Computed values

formula & space group & system & observed & theory & remark & result \\
\hline
KLiCu2Cl4 & I222 & (001) surface, 12.0 Å film & - & HSE06 & - & mean nearest-neighbor separation 2.324 Å; film thickness (nucleus to nucleus) 11.00 Å; shortest nearest-neighbor distance 2.134 Å \\
Pd$_5$Cu$_4$ & I4/mmm & - & - & r2SCAN+SOC & doubtful: it includes the strain energy of another functional's geometry & ΔE$_f$ -0.09 eV atom⁻¹ \\
TiPtAu & I4mm & (110) surface, 7.1 Å film & - & r²SCAN & - & computed bandgap energy 0.00 eV \\
K2LiSb & Cmcm & neutral Sb vacancy, 32-atom cell, from the pure elements & - & r2SCAN+rVV10 & - & E$_{form}$ 3.54 eV \\
Hf4RuZn3 & P4/mmm & (110) surface, 4.6 Å film & - & HSE06 & - & computed bandgap energy 0.00 eV \\
SnAt$_2$ & P6$_3$mc & 2D slab, layer count 1 & - & PBEsol & doubtful: it includes the strain energy of another functional's geometry & ΔE$_f$ -0.53 eV atom⁻¹ \\
Ba$_6$ZnIn$_3$Ge$_4$ & C2 & - & - & PET-MAD-S 1.6 (machine-learned potential) & - & G$_{Hill}$ 20.38 GPa; polycrystalline Young's modulus (Hill) 51.01 GPa; max. Γ phonon freq. (computed cell) 185.0 cm-1; mixing energy relative to Ba$_3$Zn$_2$Ge$_2$ and Ba$_3$In$_2$Ge$_2$ in the Immm structure -7.043 meV/atom; Poisson's ratio (Hill) 0.252; aggregate compressional wave velocity V$_P$ 3.370 km/s \\
SrPt3Si2 & P63/mmc & Au substituting for Pt (7-fold site), 1 in 18 & - & PBEsol & - & substitution energy E$_{sub}$ 1.00 eV \\
In3GaP4 & I212121 & - & In0.75Ga0.25P (P63mc): band gap 1.6 eV (nanostructure, 10 K, photoluminescence assigned to band-to-band emission) & HSEsol & - & computed width of the largest electronic gap close to E$_F$ 1.599 eV; computed HOMO-LUMO gap 1.599 eV \\
CdHg3Se3Te & R3m & Bi substituting for Hg, 1 in 12 & - & optB88-vdW & doubtful: it includes the strain energy of another functional's geometry & substitution energy E$_{sub}$ 0.39 eV \\
Pb$_4$SnSe$_4$Te(0 1 0) surface & Cm & 8.7 Å thick & - & r²SCAN & - & VBM depth below vacuum 4.62 eV \\
Fe$_2$Pd$_3$Au(1 1 0) surface & P4/mmm & 3.9 Å thick & - & PBEsol & - & electron work function 5.00 eV \\
ScGaAlN$_3$ & Cmc2$_1$ & scandium-site yttrium ($\mathrm{Y_{Sc}}$), substitution level 1/4 & - & HSE06 & - & substitution energy E$_{sub}$ 0.92 eV \\
NbS$_2$ & P$\bar{6}$m2 & 2D slab, layer count 1 & - & HSEsol & - & electronic density of states near the Fermi level (within about 0.2 eV) 0.747 states/eV per atom \\
Ti$_2$Mn$_4$Al$_3$ & P$\bar{3}$m1 & neutral titanium vacancy ($\mathrm{V_{Ti}}$), supercell of 36 atoms & - & PBEsol & - & electronic density of states near the Fermi level (within about 0.4 eV) 0.761 states/eV per atom; degree of spin polarisation around E$_F$ -30.86 %; total spin magnetic moment of the cell 15.22 μB; maximum spin magnetic moment on a single atom 2.261 μB \\
K$_3$Ag$_3$Os$_3$I$_2$Cl$_{16}$ & P1 & pair arrangement: intermediate & - & HSE06 & doubtful: it includes the strain energy of another functional's geometry & defect pairing energy (negative when pairing is favourable) -0.072 eV \\